DFT results

austenitic GaMnNi2 by SevenNet-0 (machine-learned potential) => average volume per atom 12.2 Å3/atom
GaP (space group R-3m) by GGA-PBE => average volume per atom 21.0 Å3/atom [expt.: GaP (F-43m): volume = 20.24 Å³/atom (diffraction)]
Mn2PBr (space group R3m), pressure: 6 GPa by rev-vdW-DF2 => average volume per atom 17.0 Å3/atom
face-centered cubic Ti by MEAM (force field) => average volume per atom 17.6 Å3/atom [expt.: Ti (P63/mmc): volume = 17.64 Å³/atom (diffraction)]
Sn2Ba2Se3S (space group I4/mmm), pressure: 1 GPa by PET-MAD-S 1.6 (machine-learned potential) => average volume per atom 30.9 Å3/atom
tetragonal BaTiO3 (space group P4mm), -1.2% uniaxial strain along [001] by rigid-ion Morse (force field) (remark: doubtful) => average volume per atom 12.8 Å3/atom [expt.: unstrained BaTiO3 (P4mm): volume = 12.86 Å³/atom (diffraction)]
rock-salt SrS (space group Fm-3m), +1% uniaxial strain along [001] by PET-MAD-S 1.6 (machine-learned potential) => average volume per atom 27.9 Å3/atom [expt.: unstrained SrS (Fm-3m): volume = 27.26 Å³/atom (diffraction)]
SnCSi2O8 (space group P3m1) by GGA-PBEsol => average volume per atom 17.5 Å3/atom
w-BN, +2% (10-10) biaxial strain by PET-OMat-S (machine-learned potential) => average volume per atom 6.2 Å3/atom [expt.: unstrained BN (F-43m): volume = 5.91 Å³/atom (diffraction)]
ScAuI4 (space group C2/m), pressure: 3 GPa by PET-MAD-S 1.6+D3(BJ) (machine-learned potential) => average volume per atom 30.4 Å3/atom
15R-ZnS, [11-20] axis strained uniaxially by -1.2% by Stillinger-Weber (force field) => average volume per atom 19.7 Å3/atom [expt.: unstrained ZnS (15-layer polytype, R3m): volume = 19.85 Å³/atom (diffraction)]
Ti3Co3Ge2Si (space group P-6) by SevenNet-0 (machine-learned potential) => average volume per atom 13.6 Å3/atom